Crystal; Symmetry; System; Theory; Result; observed
AlNaSe2; No. 122; -; hybrid DFT (HSE06); "calculated E_g (direct) 3.69 eV; D_calc 3.25 g/cm^3"; -
Zn2BeMoN4; I-4; -; hybrid DFT (HSE06); calculated E_g (direct) 3.31 eV; -
Ni(OH)3·H2O; Pc; -; r2SCAN+U+rVV10; E_f -1.0 eV atom⁻¹; -
CsLaRu2O7; P4/mmm; -; DFT (PBEsol); magnetic moment per atom 0.0 μ_B/atom; -
Al13Th7; No. 174; -; DFT (r2SCAN); E_f -0.4 eV atom⁻¹; -
lithium orthoborate (Li3BO3); No. 13; -; r2SCAN+rVV10; magnetic moment per atom 0.0 μ_B/atom; -
ScEuO3; No. 148; -; DFT (r2SCAN); calculated band gap 0.5 eV; -
RuAgF7; No. 4; transition: Néel; PBE force theorem, Monte Carlo; AFM transition temperature T_N from force-theorem J_ij 57 K; -
chlorine difluoride (ClF2); No. 2; -; r2SCAN+rVV10; volume per atom 16 Å³ per atom; -
Ti8Zr; No. 191; -; DFT (r2SCAN); magnetic moment per atom 0.0 μ_B/atom; -
delta-cesium tin iodide; -; -; r2SCAN+rVV10; volume per atom 43 Å³ per atom; volume 43.59 Å³/atom (300 K, diffraction)
chlorine pentafluoride (ClF5); No. 62; -; DFT (r2SCAN); E_f -0.7 eV atom⁻¹; -